formula & space group & functional & luminescence energy of divalent manganese [eV] \\
\hline
orthorhombic MgO$_{5}$Zr$_{2}$ & Cmcm & a hybrid's calculation of manganese's light (HSE06 ΔSCF on r2SCAN+U's structure, scaled to measurement) & 1.876 \\